Simulation summary

- 2H-silver aluminium oxide: r2SCAN0 volume 10.8 Å³/atom [experiment: volume = 11.09 Å³/atom (diffraction)]
- InTeS (space group No. 4): r2SCAN+rVV10 volume 31.2 Å³/atom
- HfCaBr₆ (space group No. 162): DFT (r2SCAN) volume 36.9 Å³/atom
- CuPt-ordered AlGaAs₂: hybrid DFT (HSE06) volume 22.9 Å³/atom